Calculated properties

With r2SCAN+rVV10, we obtain for MgMoTeO6(001) in P21212 a surface energy of 0.26 J/m2.
With r²SCAN, we obtain for Mo2RePt3(001) in Pmma (slab: large) an adsorption energy of H2O by r2SCAN of -0.41 eV, an adsorption energy of NH3 by r2SCAN of -0.88 eV and an adsorption energy of H2O less that of NH3 by r2SCAN of 0.47 eV.
With r2SCAN+rVV10, we obtain for NaSr2Hf4Zn12 in R3m a bulk modulus of 47 GPa.
Calculations on Li2TaNbO6 in R3 with r²SCAN yield an energy of formation of -2.87 eV/atom.
Calculations on Tl2PuO4 in Pbam with r²SCAN yield a shear modulus of 15 GPa and a Young's modulus of 40 GPa.
Calculations on Y5TaN6 in C2/m with GGA-PBEsol yield a shear modulus of 143 GPa and a Young's modulus of 346 GPa.
Calculations on ZrRuSb in F-43m with r²SCAN yield a bulk modulus of 148 GPa.
As measured, Sb4Te3 (R-3m) has a volume of 31.50 Å³/atom (293 K, diffraction). Calculations on Sb4Te3 in R-3m with r2SCAN+D4 yield a volume of 32.4 Å³/atom.
With r2SCANh, we obtain for layered perovskite RbLaTa2O7 an energy of formation of -3.22 eV/atom.
Calculations on interstitial He in Ca2Ta2O7 in Fd-3m with r²SCAN yield a binding energy of one added He atom of -1.07 eV, a volume that one added He atom takes up of 2.7 Å³ and a change of the cell's net moment with one He atom added of 0.00 μB.
Calculations on MgFeAl2Cr2O8 in Imm2 with r²SCAN yield a largest atomic moment of 3.23 μB, a magnetisation of 0.00 T and a lead of parallel spins over the best other order of -37 meV per magnetic atom.
With r²SCAN, we obtain for Sc17TaMo2TcO36 in P1 an energy above competing phases of 16 meV/atom.
With r²SCAN, we obtain for the (102) surface of ZrCuSiAs-type LaZnAsO in P4/nmm an ionization energy of 3.74 eV.
With r²SCAN, we obtain for neutral V(N) in ZnBe2N2 in R-3m a change of the net moment by a vacancy of 0.00 μB.
With r²SCAN, we obtain for NiSbO4 in Cmmm a volume of 10.4 Å³/atom.
Calculations on LiCaLaWO6 in Pc with r²SCAN yield a calculated band gap of 3.64 eV.